How well do first-principles methods describe K2ThTe3O12 (Pnma)?

### Volume
| source | value | notes |
|---|---|---|
| DFT (r2SCAN) | 14.68 Å³/atom | calculated |
| experiment | 14.57 Å³/atom | 293 K, diffraction |